Simulation summary

| crystal | space group | case | measured | method | remark | result |
|---|---|---|---|---|---|---|
| Sc$_{3}$Rh$_{4}$Cu | R$\bar{3}$m | pair: Cu Sc | - | PET-MAD, in a cluster expansion on structures that the potential relaxed and DFT didn't | - | ordering energy by a learned potential's cluster expansion 17 meV per atom |
| Mo$_{2}$Ga$_{2}$C | P6$_{3}$/mmc | - | bulk modulus = 139 GPa (synchrotron X-ray diffraction in a diamond anvil cell) | r2SCAN | - | bulk modulus 166 GPa |
| TiRhZn | P$\bar{3}$m1 | - | - | r2SCAN | - | magnetic moment 0.00 μB per atom |
| Fe5Co4Ge | R-3m | double counting: fixed, bands: r2scan, kelvin: 600 | - | r²SCAN+DMFT at 600 K with a fixed double counting, paramagnetic, with an assumed rate for phonons | - | resistivity at 600 K by DMFT 127.2 μΩ cm; paramagnet's Seebeck coefficient at 600 K by DMFT -13 μV/K |
| Zn$_{3}$Cr$_{3}$O$_{8}$ | R$\bar{3}$m | - | - | r²SCAN+U | - | bulk modulus 192 GPa |
| PdGa$_{2}$(210) | Fm$\bar{3}$m | - | - | r2SCAN | perhaps lowered by a distortion | surface energy 1.03 J/m² |
| Zn3Sn2O7 | Cmc21 | - | - | r2SCAN | - | formation energy -1.70 eV per atom |
| Hg$_{2}$CdSe$_{2}$S(010) | Cmc2$_{1}$ | - | - | r²SCAN+rVV10 | - | surface energy 0.34 J/m² |
| stannite Cu$_{2}$ZnGeTe$_{4}$ | - | temperature: 300 | thermal conductivity = 3.8 W/(m K) (295 K, less the electrons' part, room-temperature lattice conductivity) | Boltzmann equation in r²SCAN+rVV10 | without scattering by electrons | mean lattice thermal conductivity in r2SCAN with dispersion forces at 300 K 10.79 W/(m K); lattice thermal conductivity in its worst direction at 300 K by the Boltzmann equation in r2SCAN 9.75 W/(m K); ratio of the best direction's lattice thermal conductivity to the worst's at 300 K by the Boltzmann equation in r2SCAN 1.16 |
| ZrVAs | Pnma | - | - | r2SCAN | - | formation energy -0.97 eV per atom |
| La$_{2}$Te | I4/mmm | - | - | r²SCAN+rVV10 | - | magnetic moment 0.00 μB per atom |
| quartz-type boron orthophosphate | P3$_{1}$21 | - | volume = 9.48 Å³/atom (diffraction) | r2SCAN | - | volume 9.6 Å³ per atom |
| LaHo$_{3}$S$_{6}$ | P2$_{1}$/m | - | - | r2SCAN | - | formation energy -2.46 eV per atom |
| CaRuO4 | Pbcn | - | - | r²SCAN+DMFT at 600 K | - | resistivity's change with a tenth of the assumed scattering rate 1 %; paramagnet's electronic thermal conductivity at 600 K by DMFT 0.5 W/(m K); paramagnet's power factor at 600 K by DMFT 0.1 μW/(cm K²) |
| Zn$_{2}$BeO$_{3}$ | Imm2 | - | - | r2SCAN | - | electronic permittivity by r2SCAN 3.76 |
| ZnNi$_{3}$B$_{4}$O$_{10}$ | P1 | - | - | r²SCAN+U | - | formation energy -2.09 eV per atom |
| Sc$_{3}$GeAs$_{2}$ | Immm | - | - | r2SCAN | - | formation energy -1.26 eV per atom |
| YCoAl$_{2}$ | Cmcm | - | - | r2SCAN | - | formation energy -0.49 eV per atom |
| Zr$_{3}$InC$_{2}$ MAX phase | - | - | - | Meep, on r²SCAN | - | contrast of the mask's dense lines 96.0 %; mask's difference in best focus between two pitches 6.0 nm |
| HgZnSi$_{2}$P$_{4}$ | I$\bar{4}$ | - | - | r2SCAN | - | lattice thermal conductivity along a at 300 K by the Boltzmann equation in r2SCAN 8.84 W/(m K); lattice thermal conductivity along b at 300 K by the Boltzmann equation in r2SCAN 8.84 W/(m K); lattice thermal conductivity along c at 300 K by the Boltzmann equation in r2SCAN 7.92 W/(m K); free path beyond which half of the heat is carried at 300 K by the Boltzmann equation in r2SCAN 489.6 nm; mean lattice thermal conductivity with one isotope of each element at 300 K by the Boltzmann equation in r2SCAN 8.72 W/(m K); share of the heat-carrying phonons' scattering that is by four-phonon collisions at 300 K by the Boltzmann equation in r2SCAN 15.0 % |
| Pd$_{2}$Al | Pnma | - | - | r2SCAN | - | volume 14.3 Å³ per atom |
| beta-LiAl | Fd-3m | - | formation enthalpy = -48.6 kJ/mol, or -0.252 eV/atom (experimental value quoted from Barin's thermochemical tables) | r2SCAN | - | formation energy -0.19 eV per atom |
| InNb2S4 | Imm2 | - | - | r2SCAN | - | formation energy -1.14 eV per atom |
| ZnAlAsSe | R3m | - | - | r²SCAN+rVV10 | - | density 4.53 g/cm³; energy above competing phases 1 meV/atom; cohesive energy 3.51 eV/atom |